Calculated properties

MACE-MPA-0 (machine-learned potential) run on K3LuNb2O8 (P-3m1) finished: volume = 18 A^3/atom
hybrid DFT (HSE06) run on Nb5W (C2/m, #12) finished: volume = 17 A^3/atom
DFT (r2SCAN) run on As2LaNiPd (F222, #22) finished: volume = 18 A^3/atom
DFT (PBEsol) run on PdSiTi (Pnma, #62) finished: volume = 14 A^3/atom
DFT (r2SCAN) run on Ba2O4Y (I4/mmm, #139) finished: volume = 18 A^3/atom
r²SCAN+SOC run on Ni3Sn (P63/mmc) finished: volume = 13 A^3/atom; vs experiment: volume 12.89 Å³/atom (diffraction)
DFT (PBEsol) run on Ba2InO3F (P4/nmm), -2% biaxial strain in the (001) plane finished: volume = 17 A^3/atom
hybrid DFT (HSE06) run on Cu2Rb2SeTe (P-6m2, #187) finished: volume = 29 A^3/atom
HISS run on Hg4MgSe4Te2Zn (Cm, #8), under 4 GPa finished: volume = 27 A^3/atom
DFT (PBEsol) run on AlGa2P3 (I-4m2, #119), (001) plane strained biaxially by +0.75% finished: volume = 20 A^3/atom
hybrid DFT (HSE06) run on AlCo4Ga2Ge (Pmmm, #47) (remark: doubtful) finished: volume = 12 A^3/atom
r²SCAN+D3(BJ) run on CaLaSi2 (Cmcm, #63) finished: volume = 24 A^3/atom